DFT results

MoWNbSi<sub>6</sub> (#42) was studied in revTPSS, where its DOS near E<sub>F</sub> (about ±0.2 eV) equals 0.281 states/eV per atom.

Within LAK, PbSiGe<sub>2</sub> (#160) (uniaxial strain ∥ [0001]: +2.4%, transverse dimensions constant) is found to have a DOS near E<sub>F</sub> (about ±0.2 eV) of 0.134 states/eV per atom.

TiTaSiGe (Pmmm) (+1% uniaxial strain along [100]) was studied in DFT (PBE), where its DOS near E<sub>F</sub> (about ±0.2 eV) equals 0.487 states/eV per atom, its strain energy per atom equals 0.706 meV atom⁻¹ and its uniaxial normal stress (compression negative) equals 1.478 GPa.

Within DFT (PBE), TiS (P63/mmc) is found to have a DOS near E<sub>F</sub> (about ±0.2 eV) of 0.561 states/eV per atom.

Within DFT (PBEsol), AlCo<sub>2</sub>Ti (#123) (+2% equibiaxial strain in (001)) is found to have a DOS near E<sub>F</sub> (about ±0.2 eV) of 0.711 states/eV per atom, an average v<sub>F</sub> of 2.753 10⁵ m/s and a maximum site-projected spin moment of 0.000 μB. In experiments on unstrained AlCo2Ti (Fm-3m), the ordered moment is 0.35 μB (for Co).

Within DFT (PBEsol), hexagonal RuHfP is found to have a DOS near E<sub>F</sub> (about ±0.2 eV) of 0.591 states/eV per atom.

A two-dimensional crystal of MoTe<sub>2</sub> was studied in r2SCAN meta-GGA, where its DOS near E<sub>F</sub> (about ±0.2 eV) equals 0.181 states/eV per atom.

In<sub>2</sub>O (#224) (2 GPa) was studied in DFT-LDA, where its DOS near E<sub>F</sub> (about ±0.2 eV) equals 0.499 states/eV per atom.

Within r2SCAN meta-GGA, C15 Mg<sub>2</sub>Th is found to have a DOS near E<sub>F</sub> (about ±0.2 eV) of 0.841 states/eV per atom, a modulus of rigidity (Hill average) of 20.16 GPa, a VRH-averaged elastic modulus E of 53.51 GPa, an elastic stiffness c11 of 86.34 GPa, an elastic stiffness c12 of 34.09 GPa and an elastic stiffness c44 of 16.94 GPa.

Within DFT-LDA, TiHfSe<sub>4</sub> (#65) (6 GPa) is found to have a DOS near E<sub>F</sub> (about ±0.2 eV) of 0.170 states/eV per atom.

B<sub>2</sub>NP (#164) was studied in PW91, where its DOS near E<sub>F</sub> (about ±0.2 eV) equals 0.286 states/eV per atom and its average v<sub>F</sub> equals 9.659 10⁵ m/s.

Within r2SCAN meta-GGA, SnSi<sub>2</sub> (#74) (at the lattice parameters of GeSi<sub>2</sub>) is found to have a DOS near E<sub>F</sub> (about ±0.2 eV) of 0.094 states/eV per atom.

Within DFT (PBEsol), Zr<sub>2</sub>HfLi (#25) (under uniaxial strain of -0.75% in the [001] direction) is found to have a DOS near E<sub>F</sub> (about ±0.2 eV) of 1.238 states/eV per atom, an average v<sub>F</sub> of 2.413 10⁵ m/s, a strain energy per atom of 0.250 meV atom⁻¹ and a uniaxial normal stress (compression negative) of -0.410 GPa.

Within DFT (PBEsol), SnGaY (#189) is found to have a DOS near E<sub>F</sub> (about ±0.2 eV) of 0.399 states/eV per atom.

Within r2SCAN meta-GGA, SrNbNi2Ga2 (Imm2) (at 0.5 GPa) is found to have a DOS near E<sub>F</sub> (about ±0.2 eV) of 0.642 states/eV per atom.

Within PBE+D3, LuLaSn6 (P4/mmm) is found to have a DOS near E<sub>F</sub> (about ±0.2 eV) of 0.519 states/eV per atom.

HfTiTaN3 (P3m1) was studied in DFT (PBE), where its DOS near E<sub>F</sub> (about ±0.2 eV) equals 0.366 states/eV per atom.

Y2MnCoO6 (P-6m2) (+2% biaxial strain in the (11-20) plane, other dimensions held) was studied in DFT (PBEsol) (remark: not the ground state), where its DOS near E<sub>F</sub> (about ±0.2 eV) equals 0.453 states/eV per atom, its spin polarization P close to the Fermi level equals -68.53 %, its maximum site-projected spin moment equals 3.062 μB, its strain energy per atom equals 11.60 meV atom⁻¹ and its avg. in-plane stress (+ = tension) equals 7.412 GPa.

CoMoW<sub>2</sub> (#225) was studied in DFT (PBEsol), where its DOS near E<sub>F</sub> (about ±0.2 eV) equals 0.993 states/eV per atom, its spin polarization P close to the Fermi level equals -19.88 % and its maximum site-projected spin moment equals 1.122 μB.

Within DFT (PBEsol), BiInMn<sub>3</sub>Ti<sub>3</sub> (#38) (remark: doubtful) is found to have a DOS near E<sub>F</sub> (about ±0.2 eV) of 0.876 states/eV per atom, a spin polarization P close to the Fermi level of -6.47 % and a maximum site-projected spin moment of 2.442 μB.

fluorite-type CoSi<sub>2</sub> (15 GPa) was studied in LDA (VWN), where its DOS near E<sub>F</sub> (about ±0.2 eV) equals 0.314 states/eV per atom and its average v<sub>F</sub> equals 7.929 10⁵ m/s.

Within DFT (PBEsol), L12 AgAu<sub>3</sub> (remark: doubtful) is found to have a DOS near E<sub>F</sub> (about ±0.2 eV) of 0.263 states/eV per atom and an average v<sub>F</sub> of 10.03 10⁵ m/s.

Within DFT (PBE), Ga2S2Se (P-3m1) (at 0.5 GPa) is found to have a DOS near E<sub>F</sub> (about ±0.2 eV) of 0.452 states/eV per atom.

VMnBa<sub>2</sub>O<sub>6</sub> (#25) was studied in DFT (PBEsol), where its DOS near E<sub>F</sub> (about ±0.2 eV) equals 0.211 states/eV per atom, its spin polarization P close to the Fermi level equals 6.73 % and its maximum site-projected spin moment equals 2.861 μB.

Within DFT-LDA, Os<sub>2</sub>ReYSi<sub>2</sub> (#65) (4.5 GPa) is found to have a DOS near E<sub>F</sub> (about ±0.2 eV) of 0.703 states/eV per atom.

VHfN<sub>2</sub> (#59) was studied in DFT (PBE), where its DOS near E<sub>F</sub> (about ±0.2 eV) equals 0.487 states/eV per atom, its modulus of rigidity (Hill average) equals 146.0 GPa, its VRH-averaged elastic modulus E equals 372.1 GPa, its ν<sub>VRH</sub> equals 0.274, its longitudinal sound speed in the polycrystalline material equals 6.695 km/s and its polycrystalline transverse sound velocity equals 3.735 km/s.

Within RPBE, SnFe<sub>4</sub>Hf<sub>2</sub>C (#123) (at the lattice parameters of Ti<sub>2</sub>Fe<sub>4</sub>SnC) (remark: doubtful) is found to have a DOS near E<sub>F</sub> (about ±0.2 eV) of 0.208 states/eV per atom.

Ru3Ni (Immm) was studied in DFT (PBEsol), where its DOS near E<sub>F</sub> (about ±0.2 eV) equals 1.116 states/eV per atom and its average v<sub>F</sub> equals 3.445 10⁵ m/s.

Within DFT (PBEsol), Ir<sub>3</sub>NdB<sub>2</sub> (#191) is found to have a DOS near E<sub>F</sub> (about ±0.2 eV) of 1.335 states/eV per atom, a spin polarization P close to the Fermi level of 88.06 % and a maximum site-projected spin moment of 3.102 μB.

BaSrIrO4 (I4mm) (-4.5% uniaxial strain along [100], other dimensions held) was studied in DFT (PBE), where its DOS near E<sub>F</sub> (about ±0.2 eV) equals 0.360 states/eV per atom and its uniaxial normal stress (compression negative) equals -9.934 GPa.

Within r2SCAN meta-GGA, NaTl-type CdLi is found to have a DOS near E<sub>F</sub> (about ±0.2 eV) of 0.315 states/eV per atom and an average v<sub>F</sub> of 10.81 10⁵ m/s.

WNbGe<sub>2</sub>Si<sub>2</sub> (#8) (-2% equibiaxial strain in (001)) was studied in r2SCAN meta-GGA, where its DOS near E<sub>F</sub> (about ±0.2 eV) equals 0.265 states/eV per atom.